We ran HSE06 on Bi2SnMg4Ca [R-3m] and found that its average volume per atom is 28 Å^3/atom.

When trilithium tantalate (Li3TaO4) [C2/m] is calculated with PBEsol, the density ρ is 5.93 g/cc and the decomposition energy ΔE_d (compound minus competing phases) is 7 meV/atom.

We ran r2SCAN on CaMg3O4 [Pm-3m] and found that its computed direct gap E_g^dir is 4.42 eV.

We ran r²SCAN+U on NpLaO4 [R-3m] (remark: the magnetic order is undecided) and found that its maximum local magnetic moment is 1.83 μ_B, its saturation magnetization is 0.28 T and its ferromagnetic stabilization energy relative to the lowest competing magnetic order is 0.0 meV per magnetic atom.

When Ti8C4N3 [C2/m] is calculated with linear response in r²SCAN, the electron-phonon coupling constant is 0.33.

We ran HSE06 on magnesium germanium nitride (MgGeN2) [Pca2_1] and found that its computed direct gap E_g^dir is 4.09 eV and its computed E_g (with SOC) is 4.09 eV. In the lab, MgGeN2 (Pna21) shows a band gap of 4.28 eV (film, optical transmittance).

When Ga4LaCa [P6/mmm] (spin-orbit: if heavy) is calculated with phonons alone in r²SCAN, at 300 K, the r2SCAN electron-phonon resistivity at room temperature, SOC-corrected where applicable is 51.82 μΩ-cm and the electron MFP at room temperature (r²SCAN, incl. SOC correction if any) is 6.3 nm.

When the (21-30) surface of ReB3 [P-6m2] is calculated with PBEsol, the surface formation energy is 3.7 J/m^2.